Calculated properties

When AuAg in Pm (+2.25% shear strain between [010] and [001]) is calculated with CHGNet 0.3.0 (machine-learned potential), the E$_{strained}$ − E$_{unstrained}$ is 0.401 meV/atom and the shear stress is 0.303 GPa. When Na$_2$BaMgP$_2$O$_8$ in P$\bar{3}$ (-2.25% biaxial strain in the (0001) plane, other dimensions held) is calculated with PBE, the average nearest-neighbour interatomic distance is 1.784 angstrom, the minimum first-shell distance around O is 1.537 angstrom and the maximum distance from O to its first-shell neighbors is 1.553 angstrom. When Cs2TiGe3O9 in P63/m (+1.5% biaxial strain in the (0001) plane) is calculated with PBE, the E$_{strained}$ − E$_{unstrained}$ is 2.007 meV/atom and the average in-plane stress (tensile positive) is 1.507 GPa. When CoFe (Pm-3m) is measured, the ordered moment is 3 μB (CuZn type, for Fe, ordered state). When B2 CoFe in Pm$\bar{3}$m is calculated with r2SCAN, the DOS near E$_F$ (about ±0.2 eV) is 0.359 states/eV per atom, the mean carrier speed at the Fermi energy is 5.765 10⁵ m/s, the degree of spin polarisation around E$_F$ is -22.59 % and the largest local magnetic moment (spin contribution) is 3.053 μ_B. When a 2D sheet of CdSiSeTe$_2$ (-0.5% uniaxial strain in its plane, at right angles to a shortest lattice vector) is calculated with PBE, the average nearest-neighbour interatomic distance is 2.777 angstrom, the separation of the outermost nuclei along the surface normal is 6.870 angstrom, the minimum first-shell distance around Cd is 2.917 angstrom, the maximum distance from Cd to its first-shell neighbors is 2.925 angstrom and the in-plane strain perpendicular to the loading direction is 0.339 %. We ran PBEsol on BaSrCu$_2$O$_4$ in Amm2 (+1.6% uniaxial strain along [100]) and found that its DOS near E$_F$ (about ±0.2 eV) is 0.184 states/eV per atom. We ran r²SCAN+rVV10 on AlOCl in Pmmn and found that its lowest zone-center optical phonon frequency (negative if imaginary) is 131.5 cm⁻¹. We ran PBEsol on RbSbF$_6$ in R$\bar{3}$ (+2.4% biaxial strain in the (10-10) plane, other dimensions held) and found that its effective mass of electrons is 0.87 mₑ. Experimentally, unstrained MgTi2O5 (Cmcm) has a volume of 11.37 Å³/atom (diffraction). We ran rigid-ion Morse (force field) on karrooite (MgTi$_2$O$_5$) (+1% biaxial strain in the (001) plane) and found that its volume is 11.8 Å^3/atom. We ran PBE on ZrWSi$_4$ in Amm2 and found that its DOS near E$_F$ (about ±0.2 eV) is 0.487 states/eV per atom. When Pb$_2$AlTaO$_6$ in P4/mmm is calculated with PBEsol, the calculated smallest direct gap is 1.382 eV. We ran PBEsol on GaVC2 in P3m1 (+3% uniaxial strain along [0001]) and found that its avg. transverse strain ε$_T$ is -0.602 %. We ran PBEsol on SrHfO3 in Pm-3m (on the lattice of SrRuO3) and found that its average nearest-neighbour interatomic distance is 2.117 angstrom and its mean Hf-site bond distance (CN = 6) is 1.955 angstrom. We ran rev-vdW-DF2 on BiMnO$_3$ in C2/m and found that its ΔE$_f$ is -1.49 eV/atom. When Sn2Ge3SiN8 in Cm (+1.5% biaxial strain in the (001) plane) is calculated with PBEsol, the volume is 11.0 Å^3/atom. When Sc2InGaO6 in R3 (R3 order with 62% unlike pairs) is calculated with MACE-MPA-0 (machine-learned potential), the relative energy taking the R3 atomic ordering with 100% unlike-species pairs as zero is 4.145 meV/atom.